Simulation summary

ruthenium sesquioxide (C2/c) was studied in GFN1-xTB (tight binding), where its polycrystalline shear modulus in the Voigt-Reuss-Hill approximation equals 59.50 GPa and its E_VRH equals 158.3 GPa.

The (100) surface of Na2MgCl4 (Pbam) (t_film = 17.2 Å) was studied in PBEsol+D3 (remark: doubtful: it includes the strain energy of another functional's geometry), where its surface energy per unit area equals 0.57 J/m².

Within HSE06@PBE, an atomically thin sheet of tungsten disulphide is found to have an electron affinity (EA) of 3.52 eV.

The (100) surface of Ga2AlPAs2 (I-4m2) (t_film = 4.0 Å) was studied in PBEsol, where its electron affinity (EA) equals 3.81 eV.

A bismuth-for-selenium substitution in Sn2S3Se (P3m1) (1 in every 4 substituted) was studied in PET-OMat-S (machine-learned potential) (remark: doubtful: it includes the strain energy of another functional's geometry), where its substitution energy equals 1.51 eV.

Within r2SCAN, the (001) surface of NiFe (Pmma) (t_film = 17.2 Å) is found to have a net spin moment of 1.83 Bohr magnetons per atom.

Within r²SCANh, a neutral strontium vacancy defect (site 2 of 2) in Sr4MgZnN4 (Cmmm) (30-atom simulation cell) (remark: doubtful) is found to have a total spin magnetic moment of the cell of 2 Bohr magnetons.

A sheet of Ga2TeSe (R3m) (1 layer) was studied in PBE+D3(BJ), where its cleavage energy Ecl equals 0.31 J/m².

AgAl (P-6m2) was studied in PBE, where its density of states N(E) averaged over approximately EF ± 0.4 eV equals 0.267 states/eV per atom.

TiCrN2 (P4/mmm) was studied in PBE, where its formation energy from the elements equals -1.09 eV per atom.

Within PBE+D3(BJ), an atomically thin sheet of BiSbI6 (R3) (3-layer) is found to have an ionisation energy of 6.11 eV.

A germanium-for-arsenic substitution (site 1 of 3) in Ga4PAs3 (Pm) (Ge doping level: 8.33%) was studied in PBEsol, where its theoretical largest energy gap near the Fermi level equals 0.547 eV and its theoretical occupied-unoccupied gap equals 0.000 eV. Measurements on Ga4PAs3 (alloy, F-43m) find a band gap of 1.72 eV (film, photoluminescence).

Pb4O2SeTe (P2/m) was studied in B3LYP (remark: doubtful: the k-points may have missed a band edge, or a crossing of bands), where its theoretical bandgap equals 0.42 eV.

Ba5SrGaBiO2 (Pmm2) was studied in SevenNet-l3i5 (machine-learned potential), where its formation energy from the elements equals -1.38 eV per atom.

Within PBE0@PBE, an atomically thin sheet of CdI2-type hafnium disulphide (1L) is found to have a theoretical bandgap of 2.80 eV. In the lab, bulk HfS2 (P-3m1) shows a band gap of 1.7 eV.

An atomically thin sheet of platinum(IV) sulfide (P-3m1) (3-layer) was studied in r²SCAN+rVV10, where its electron affinity (EA) equals 4.95 eV.